Calculated properties

* Li4CuCoO4 (P2/m, #10): DFT (PBE) volume per atom 10 Å3/atom
* In2O3 (C2/m, #12), under biaxial strain of -1% in the (100) plane: PET-OMAD-S+D3(BJ) (machine-learned potential) volume per atom 13 Å3/atom [expt.: unstrained In2O3 (R-3c): volume 12.61 Å³/atom (diffraction)]
* Ga3P2Sb (I-4m2, #119), under biaxial strain of -1.5% in the (110) plane: DFT (PBEsol) volume per atom 22 Å3/atom
* cubic EuTiO3, under biaxial strain of -2.4% in the (110) plane: DFT (PBEsol) volume per atom 11 Å3/atom [expt.: unstrained EuTiO3 (Pm-3m): volume 11.91 Å³/atom (diffraction)]
* AgCuCoSn (Pmm2): DFT (PBEsol) volume per atom 15 Å3/atom
* hcp Tm (P63/mmc), -3% uniaxial strain along [11-20]: DFT (PBEsol) volume per atom 31 Å3/atom [expt.: unstrained Tm (P63/mmc): volume 30.10 Å³/atom (diffraction)]
* Zn2SSe (P3m1), -1.5% biaxial strain in the (0001) plane: DFT-LDA volume per atom 20 Å3/atom
* SrAl2SnO6 (R32), at 12 GPa: DFT (PBEsol) volume per atom 10 Å3/atom
* LaPdFeGe2 (F222, #22): DFT (PBEsol) volume per atom 18 Å3/atom
* CrSe (Fm-3m, #225), under an applied pressure of 3 GPa: DFT (PBEsol) volume per atom 17 Å3/atom [expt.: CrSe (P63/mmc) at ambient pressure: volume 17.69 Å³/atom (diffraction)]
* Mg2STe (R-3m, #166): PET-OMat-S (machine-learned potential) volume per atom 22 Å3/atom
* wurtzite ZnO (P6_3mc, #186), +1.6% [1-100] uniaxial strain: DFT (PBE) volume per atom 12 Å3/atom [expt.: unstrained ZnO (P63mc): volume 11.90 Å³/atom (293 K, diffraction)]
* Pb3HfTi2O9 (Cmmm, #65), under an applied pressure of 6 GPa: r2SCAN meta-GGA volume per atom 12 Å3/atom
* Sc3CoC4 (Immm, #71), -1% [100] uniaxial strain: PET-OMat-S (machine-learned potential) volume per atom 11 Å3/atom [expt.: unstrained Sc3CoC4 (Immm): volume 11.11 Å³/atom (293 K, diffraction)]
* Mg3P2 (P-3m1): WC volume per atom 19 Å3/atom [expt.: Mg3P2 (Pn-3m): volume 20.75 Å³/atom (diffraction)]
* RuRhCo2 (Cmmm), +0.8% biaxial strain in the (001) plane: r²SCAN+rVV10 (remark: doubtful) volume per atom 13 Å3/atom
* TaCo3 (R-3m, #166), under biaxial strain of +2.4% in the (0001) plane: PET-OMAD-S (machine-learned potential) volume per atom 12 Å3/atom [expt.: unstrained TaCo3 (R-3m): volume 12.21 Å³/atom (diffraction)]
* LuScSi2O7 (C2, #5), under biaxial strain of +1.6% in the (010) plane: DFT (PBE) volume per atom 12 Å3/atom
* SnSeTe (P3m1): PBE+D3(BJ) volume per atom 27 Å3/atom
* PbSn4Se5 (I4/mmm): DFT (PBEsol) volume per atom 27 Å3/atom
* Sc3InN4 (R-3m, #166): DFT (PBEsol) volume per atom 11 Å3/atom
* GaAlAs2 (P3m1), -0.75% biaxial strain in the (0001) plane: GFN1-xTB (tight binding) volume per atom 23 Å3/atom
* GeSi4C5 (P3m1, #156): DFT (PBE) volume per atom 11 Å3/atom
* Al8C3Sn3 (C2/m), at 7.5 GPa: DFT (PBE) volume per atom 16 Å3/atom